Calculated properties

GdBi11O12(CO3)(SO3)5(100) surface (space group P1) was studied in r2SCAN, where its surface energy equals 0.5 J/m2.
Within r2SCAN, KBa3Si5B7O24 (space group P3) is found to have a density of 3.72 g/cm³, an energy above competing phases of 41 meV/atom and a cohesive energy of 6.42 eV/atom.
Within r2SCAN, Sc17RuTaMo2O36 (space group P1) is found to have a volume of 11 Å³/atom.
germanium dioxide (space group C2/c) was studied in HSE06, where its computed least direct gap equals 5.48 eV, its density equals 4.10 g/cm³ and its energy above competing phases equals 16 meV/atom. As measured, GeO2 (rutile structure, P42/mnm) has a density of 6.279 g/cm³ (298 K). As measured, GeO2 (rutile, P42/mnm) has an optical gap of 5.35 eV (direct-allowed transition).
Within HSE06, NdZnAsO (space group P4/nmm) (remark: 4f moments left out) is found to have a magnetic moment of 0.0 μB/atom.
TiTc2Si(111) surface (space group Fm-3m) was studied in r2SCAN, where its surface energy equals 2.6 J/m2.
Within r2SCAN, Os2HfSi (space group Fm-3m) is found to have a volume of 15 Å³/atom.
CsAuTeS2 (space group C2/m) was studied in r²SCAN+rVV10, where its magnetic moment equals 0.0 μB/atom.
Within r2SCAN, the point defect V_{Se}[0] in Sc3SiSe2 (space group C2/c) (Se-rich) is found to have a formation energy of 4.4 eV.
CaY4Mg3Al4Hf4O24 (space group I-4) was studied in an estimate of Ce³⁺'s light (r²SCAN+U ΔSCF and a learned potential's force constants, scaled to measurement), where its estimated energy of Ce³⁺'s 5d-4f emission equals 3.00 eV.
Mg17Hg12 (space group I-43m) was studied in r2SCAN, where its formation energy equals -0.1 eV/atom.
Within r2SCAN, BaCa2Ru2O7(100) surface (space group Cmc2_1) is found to have a surface energy of 0.9 J/m2.
Within derived from HSE06, and from the study of self-trapping (r²SCAN, with the carrier's self-interaction removed), with any spin-orbit correction, Na3AgY4CdF18 (space group P3) is found to have a computed band gap, with any spin-orbit shift, less the depth of the self-trapped hole's level of 1.98 eV.
Within r²SCAN+rVV10, Sn2SbSe6 (space group P-31m) is found to have a formation energy of -0.3 eV/atom.
The (1-20) surface of Nb6O (space group P-1) was studied in r2SCAN, where its work function equals 4.1 eV.
CsCuTe (space group Cmcm) was studied in r2SCAN, where its formation energy equals -0.6 eV/atom.
Within r2SCAN, BaBeSiO2F4 (space group P21) is found to have a volume of 14 Å³/atom.
Within r2SCAN, Sr2Ga(PO4)(OH)4 (space group I-4) is found to have a magnetic moment of 0.0 μB/atom.
Ti24Nb25Ge23 (space group Pm) was studied in r2SCAN, where its density equals 7.00 g/cm³, its energy above competing phases equals 71 meV/atom, its cohesive energy equals 5.56 eV/atom and its states at Fermi level equals 0.55 per eV per atom.
Within r²SCAN+rVV10, HgOS (space group Ama2) is found to have a bulk modulus of 31 GPa.
Within r²SCAN+rVV10, Cs2BiInS4 (space group P2/c) is found to have a volume of 28 Å³/atom.
ordered Mg0.5Cd0.5Te (space group I-42d) was studied in evGW0, where its computed band gap equals 3.1 eV.
Within r²SCAN+rVV10, Cu5Sn4Bi2 (space group P-3m1) is found to have a magnetic moment of 0.0 μB/atom.
Within r2SCAN, Ba2RhH6(103) surface (space group I4/mmm) is found to have a surface energy of 0.5 J/m2.